TiVCN (P4/mmm) was studied in LDA, where its lattice constant a equals 2.943 Å, its c equals 4.105 Å, its density ρ equals 5.829 g/cm3, its mean distance to the closest neighbouring atom equals 2.053 Å, its shortest Ti nearest-neighbour distance equals 2.053 Å and its maximum first-shell Ti–neighbour separation r_max equals 2.081 Å. Within r2SCAN, AgAu2Sn (Pmm2) (+2.4% uniaxial strain along [010]) is found to have an average DOS within approximately ±0.2 eV of the Fermi level of 0.278 states/eV per atom. NbRu2Co (P4/mmm) was studied in PBE, where its volume equals 13.9 Å3/atom. Mg2CdZn2O5 (R3m) (+1.5% uniaxial strain along [0001]) was studied in mBJ, where its theoretical min. direct gap equals 1.936 eV. A 2D sheet of bismuth sulfide bromide was studied in PW91, where its orientationally averaged effective hole mass (harmonic average) equals 0.864 m_0. Within revTPSS, Co₃RuSi₈ (C2/m) is found to have an average DOS within approximately ±0.4 eV of the Fermi level of 0.395 states/eV per atom. VZr2N3 (P-3m1) was studied in PBE (remark: doubtful), where its theoretical E_gap equals 0.00 eV. B₃As₂Sb (P3m1) (under uniaxial strain of -2.4% in the [0001] direction) was studied in GW (G₀W₀@PBE), where its theoretical min. direct gap equals 2.122 eV. Within PBE, η-Sn₄Au (Ccce) is found to have an average DOS within approximately ±0.2 eV of the Fermi level of 0.418 states/eV per atom. Within HSE06, a sheet of AlN (+1.6% biaxial strain in its plane) is found to have an electron affinity of 2.25 eV. Within GFN1-xTB (tight binding), vanadium mononitride (P4/nmm) (remark: doubtful) is found to have a volume of 8.3 Å3/atom. As measured, VN (Fm-3m) has a volume of 8.82 Å³/atom (293 K, diffraction). Within r2SCAN0, Ga₂PAs (P-4m2) is found to have a theoretical min. direct gap of 2.666 eV. As measured, GaP0.5As0.5 (alloy, F-43m) has a smallest direct gap of 2.04 eV (polycrystal, 1e+17 carriers per cm³, 300 K, electroreflectance). Sn₂CdMgO₆ (R3) (under 2.5 GPa pressure) was studied in LDA, where its theoretical min. direct gap equals 1.752 eV. SnCrO₄ (P2₁/c) was studied in PBE+U, where its lattice constant a equals 6.853 Å, its b-axis lattice constant equals 7.825 Å, its c equals 8.663 Å and its conventional unit cell angle β equals 125.7 degrees. GaInNAs (R3m) (biaxial ε_∥ = -1%, (11-20) plane) was studied in LDA, where its volume equals 18.3 Å3/atom. Within PBEsol, Sc₃BiN₄ (C2/m) (constrained to the YSc₃N₄ lattice) is found to have a theoretical E_gap of 0.38 eV. Within PBE, SnLi₃C₂ (Imm2) (under 2 GPa pressure) is found to have a lattice constant a of 4.063 Å, a b-axis lattice constant of 5.553 Å, a c of 17.19 Å, a density ρ of 2.801 g/cm3, a mean distance to the closest neighbouring atom of 1.924 Å and a shortest Li nearest-neighbour distance of 2.054 Å. Within HSE06, LiAuO (I4/mmm) is found to have a theoretical min. direct gap of 2.693 eV. Within PBEsol, tin tetrahydride (Cmcm) is found to have a theoretical E_gap of 0.00 eV. hcp titanium (biaxial ε_∥ = +0.8%, (0001) plane) was studied in LDA (remark: without LO-TO splitting), where its highest optical phonon frequency at Γ equals 217 cm^-1. Within LDA, PtCoFe₂ (Immm) is found to have a magnetic moment of 1.89 Bohr magnetons per atom. GaInAs₂ (P3m1) (under 4 GPa pressure) was studied in vdW-DF-C09, where its volume equals 24.5 Å3/atom. BFO (R3m) was studied in TPSS, where its average DOS within approximately ±0.2 eV of the Fermi level equals 0.475 states/eV per atom, its degree of spin polarisation around E_F equals -49.75 % and its largest atomic spin magnetic moment equals 3.950 Bohr magnetons. Measurements on BiFeO3 (R3c) find an ordered moment of 3.9 μB (for Fe, give or take 0.2, including the spin that spreads onto neighbouring oxygen, at 5 K, by inelastic neutron scattering, on a single crystal). Within SCAN, SnSi₇ (P3m1) is found to have an average DOS within approximately ±0.2 eV of the Fermi level of 0.074 states/eV per atom. YAgTi2O6 (I-42m) was studied in MS2 (remark: doubtful), where its average electron effective mass equals 1.14 m_0. Within r2SCAN, GaScGeO (R-3m) is found to have an average DOS within approximately ±0.2 eV of the Fermi level of 0.119 states/eV per atom. Within PBEsol, In4PO4I (C2/m) is found to have an average DOS within approximately ±0.2 eV of the Fermi level of 0.330 states/eV per atom. Within r2SCAN, Zr₂ScKO₆ (P4/mmm) (remark: without LO-TO splitting) is found to have a highest optical phonon frequency at Γ of 841 cm^-1. Ge2Bi2Te5 (Cm) was studied in SevenNet-0 (machine-learned potential) (remark: without LO-TO splitting), where its highest optical phonon frequency at Γ equals 139 cm^-1. MgLi₂Sb₂O₇ (I4/mmm) was studied in PBE, where its volume equals 11.8 Å3/atom. PbSi3C3Sn (P3m1) was studied in LAK (remark: doubtful: it includes the strain energy of another functional's geometry), where its formation energy from the elements equals 0.29 eV atom⁻¹. K2SnCl6 (P21/c) (+0.8% biaxial strain in the (010) plane) was studied in r2SCAN, where its lattice constant a equals 7.123 Å, its b-axis lattice constant equals 7.137 Å, its c equals 12.29 Å, its density ρ equals 2.654 g/cm3, its mean distance to the closest neighbouring atom equals 2.615 Å and its shortest Sn nearest-neighbour distance equals 2.447 Å. When K2SnCl6 (P21/c) is measured, a = 6.983, b = 7.012 Å (40 K, neutron powder diffraction, on the paper's own axes). When unstrained K2SnCl6 (Fm-3m) is measured, the density is 2.7 g/cm³ (specific gravity).